Calculated properties

At the WC level, Si2CGe (space group Pmm2, orthorhombic) shows a density of states within about 0.4 eV of the Fermi energy of 0.125 states/eV per atom.
At the r2SCAN level, the (001) face of cubic cobalt diselenide (space group Pa-3, cubic) (11.7 Å thick film) shows a density of states within about 0.2 eV of the Fermi energy of 0.244 states/eV per atom, a degree of spin polarisation around E_F of 99.18 % and a largest on-site spin moment of 1.123 μB.
According to PBE, the (010) surface of Fe3Co (space group Cmmm) (8.1 Å film) has a mean distance to the closest neighbouring atom of 2.435 Å, a separation of the film's two opposite outermost atomic planes of 6.111 Å and a minimum distance between any two atoms of 2.380 Å.
According to PBEsol, the (10-10) face of LiAgF2 (space group R-3m, rhombohedral) (4.3 Å thick film) has a calculated E_g^dir of 1.092 eV.
At the HSE06@PBE level, NaLaZn4P4 (space group P2/m, monoclinic) shows a calculated E_gap of 1.04 eV.
According to LDA, a sheet of GeSb2Se2Te2 (space group R3m) (1 layer) (remark: doubtful) has an electron affinity of 5.11 eV.
At the PBEsol level, ZrNb2 (space group P-6m2, hexagonal) shows a density of states within about 0.4 eV of the Fermi energy of 1.209 states/eV per atom.
At the PET-OMAD-S (machine-learned potential) level, Ba3Pd6P3Sb2As (space group Cm, monoclinic) shows a Hill shear modulus of 26.27 GPa, an isotropic Young's modulus in the Voigt–Reuss–Hill (VRH) scheme of 68.39 GPa, an ω_max(Γ) of the simulation cell of 286.7 cm-1 and a ΔH_mix relative to BaPd2PAs (P4mm) and BaPd2PSb (P4mm) of 4.838 meV per atom.
At the rSCAN level, CoNiSi4 (space group R-3m, rhombohedral) shows a density of states within about 0.4 eV of the Fermi energy of 0.171 states/eV per atom.
At the PBE+D3 level, an ultrathin sheet of As2Sb2SeTe5 (space group Pm, monoclinic) (2-layer stack) (remark: doubtful) shows an ionization potential of 4.46 eV.
According to PBE, the (001) surface of AlPO4 (space group P21) (13.5 Å film) has a calculated E_gap of 4.48 eV. When bulk AlPO4 (phase not stated) is measured, the optical gap is 8.1 eV.
According to PBEsol, the (111) face of antifluorite potassium telluride (9.5 Å thick film) has an electron affinity of 1.52 eV.
At the r2SCAN+D3(BJ) level, the (110) face of chalcopyrite Ga0.5Al0.5P (5.8 Å thick film) shows an electron affinity of 5.01 eV.
At the LDA level, the (10-10) face of ω-titanium (9.0 Å thick film) shows a density of states within about 0.2 eV of the Fermi energy of 1.396 states/eV per atom.
According to PBE, a sheet of GeMoTe3 (remark: not the ground state) has an E_vac − E_F of 4.91 eV.
At the LDA level, TeSeO6 (space group C2) shows a calculated E_g^dir of 2.305 eV.
According to HSE06@PBE, the (10-10) face of wurtzite zinc(II) oxide (11.2 Å thick film) has an ionization potential of 7.34 eV. Measurements on it find an ionisation energy of 7.82 eV ((10-10) face).
At the PBE+rVV10L level, an ultrathin sheet of HfSSe (space group P3m1, trigonal) (2-layer stack) shows an ionization potential of 5.72 eV.
According to PBEsol+D3(BJ), an ultrathin sheet of ordered Cd0.5Zn0.5Cl2 (space group C2/m, monoclinic) (1L) has a calculated E_gap of 4.42 eV.
According to HSE06@PBE, ordered GaSe0.5S0.5 (space group R3m, rhombohedral) has a calculated E_gap of 1.83 eV.
At the HSE06@PBE level, the (100) surface of In2GaN3 (space group Cmc21) (15.6 Å film) shows an ionization potential of 5.89 eV.
According to PBEsol, C substituting for As in Mg2AsH (space group P4/mmm) (1 in 8) has a substitution energy of 3.57 eV.
At the WC level, a neutral Cl-site vacancy (V_Cl) (site 2 of 3) in Li6Cl5Br (space group P2/m, monoclinic) (24 atoms/cell) shows a net spin magnetic moment per cell of 1 μB and a largest on-site spin moment of 0.017 μB.
According to PBEsol, SnGe2N4 (space group Imma, orthorhombic) has a cell length a of 6.010 Å, a b of 6.050 Å, a lattice parameter c of 8.504 Å, a calculated density of 6.873 g cm⁻³, a mean distance to the closest neighbouring atom of 1.961 Å and an average distance d_avg from Sn to the 6 nearest atoms of 2.131 Å.